1. O3-RhNaO₂, +1.5% biaxial strain in the (0001) plane, other dimensions held: HSE06 theoretical smallest direct gap 3.443 eV; vs experiment: unstrained RhNaO2 (R-3m): band gap = 1.8 eV (298 K, UV-vis diffuse reflectance)
2. Sc4InN5 (space group R-3m), +1% uniaxial strain along [11-20], other dimensions held: LDA (remark: doubtful) mean electron effective mass 0.36 m_e
3. CoAgGa (space group P3m1), spins ferromagnetic: vdW-DF-cx volume 14.3 Å³/atom
4. tetragonal TaKO₂S (space group P4/mmm), at 20 GPa: HSE06 theoretical smallest direct gap 1.361 eV
5. orthorhombic In₁₂CuAg₂Au (space group Pmm2), at 0.5 GPa: LDA+SOC density of states within about 0.4 eV of the Fermi level 0.354 states/eV per atom
6. rhombohedral TiSrO₃ (space group R3m), on the lattice of BaTiO3: GW (G0W0@PBE) theoretical band gap 4.52 eV; vs experiment: TiSrO3 (perovskite): band gap = 3.2 eV (n-type anode, band-gap light photon energy)
7. trigonal Ir₃Ti₃Ge₂Si (space group P3): MACE-MPA-0 (machine-learned potential) (remark: doubtful) volume 15.2 Å³/atom
8. In3Pb (space group Cmmm), on the lattice of In3Ga: GGA-PBEsol (remark: without LO-TO splitting) highest zone-center phonon frequency 140 cm-1
9. monoclinic ZnCd₂SSe₂ (space group Cm), +2% biaxial strain in the (100) plane, other dimensions held: r²SCAN mean distance to the nearest neighbour 2.534 Å, shortest distance from S to its first shell of neighbours 2.408 Å, longest distance from S to its first shell of neighbours 2.607 Å
10. NbMo2 (space group I4/mmm): revTPSS (remark: without LO-TO splitting) highest zone-center phonon frequency 269 cm-1
11. ZrTiSi2 (space group Pmmm): GGA-PBE volume 16.4 Å³/atom
12. monoclinic SbGaPAs (space group Pm): PET-MAD-S 1.6 (machine-learned potential) formation energy -0.03 eV/atom
13. Ta2W2Se5Te3 (space group P3m1), -0.75% biaxial strain in the (0001) plane: PBE+D3(BJ) energy relative to the unstrained cell 0.924 meV/atom, mean in-plane stress, positive in tension -0.911 GPa
14. monoclinic Ti₃HfO₈ (space group P2/m): GFN1-xTB (tight binding) mean electron effective mass 1.43 m_e
15. trigonal PtKS₆I (space group P312): MACE-MPA-0 (machine-learned potential) volume 30.0 Å³/atom
16. rhombohedral Zn₄CdS₄Te (space group R3m): GGA-PBE formation energy -0.63 eV/atom